We ran HSE on β-Sn in I4<sub>1</sub>/amd (remark: without LO-TO splitting) and found that its ω<sub>max</sub>(Γ) is 127 cm^-1. Measurements on Sn (I41/amd) find a highest zone-centre phonon of 126.6 cm⁻¹ (β-Sn, Γ5 mode, zero-pressure value of fit to pressure data, Raman spectroscopy).
We ran r²SCAN on Sc<sub>2</sub>Se<sub>3</sub> in Immm (under uniaxial strain of +1% in the [010] direction) and found that its lowest zone-center optical phonon frequency (negative if imaginary) is 76.64 cm^-1.
When B19 VPt (under uniaxial strain of +0.8% in the [010] direction) is calculated with MEAM (force field), the lowest zone-center optical phonon frequency (negative if imaginary) is 85.57 cm^-1.
When SrAgBi in I4<sub>1</sub>md (P = 2 GPa) is calculated with MACE-MPA-0 (machine-learned potential) (remark: without LO-TO splitting), the ω<sub>max</sub>(Γ) is 150 cm^-1.
We ran GGA-PBEsol on Mo<sub>6</sub>ZnSi in Pm-3 and found that its bulk modulus is 256 GPa.
When TiF<sub>4</sub> in Fdd2 is calculated with HSE, the calculated direct gap E<sub>g</sub>,dir is 6.723 eV.
When SrSiTeO<sub>6</sub> in P-6c2 (cell parameters taken from BaSiTeO<sub>6</sub>) is calculated with r²SCAN, the lowest zone-center optical phonon frequency (negative if imaginary) is 47.24 cm^-1, the mean electronic dielectric constant ε<sub>∞</sub> is 3.067, the static refractive index n(0) averaged over directions is 1.751 and the birefringence n<sub>∥</sub> − n<sub>⊥</sub> relative to the optic axis is -0.128.
When BeTe in F-43m is calculated with r²SCAN, the bulk modulus is 60 GPa. When it is measured, the bulk modulus is 66.8 GPa.
When CuPtF<sub>6</sub> in R-3 (under uniaxial strain of -1% in the [0001] direction) is calculated with SevenNet-0 (machine-learned potential), the volume is 13.0 Å^3/atom. Experimentally, unstrained CuPtF6 (P-1) has a volume of 12.28 Å³/atom (diffraction).
We ran PBEsol+DMFT on PtCo<sub>3</sub> in Pm-3m and found that its largest long-lived d-shell local moment in the paramagnetic state is 1.095 μ_B, its maximum equal-time d-shell moment is 1.734 μ_B and its mass enhancement m*/m is 2.800.
When LiAuH<sub>2</sub> in R-3m is calculated with GGA-PBEsol, the harmonic mean of the directional hole effective masses is 0.100 m₀.
When BaAl<sub>2</sub>H<sub>2</sub> in P-3m1 is calculated with PBEsol+D3(BJ), the volume is 16.8 Å^3/atom.
We ran HSE on MgTiGa2 in P4/mmm and found that its Debye temperature from elastic wave velocities is 463.3 K.
When Ag<sub>2</sub>HgPbTe<sub>4</sub> in I-42m is calculated with SevenNet-l3i5 (machine-learned potential), the lowest zone-center optical phonon frequency (negative if imaginary) is 25.49 cm^-1.
We ran HSE on ordered Rb<sub>0.8</sub>K<sub>0.2</sub>H in R-3m (cell parameters taken from Cs<sub>4</sub>KH<sub>5</sub>) and found that its calculated direct gap E<sub>g</sub>,dir is 3.949 eV.
We ran GGA-PBEsol on Cd2HgZnS4 in R3m (+3% uniaxial strain along [1-100]) and found that its energy difference ΔE with respect to the unstrained lattice is 3.521 meV/atom and its longitudinal stress in uniaxial tension (+) or compression (−) is 1.645 GPa.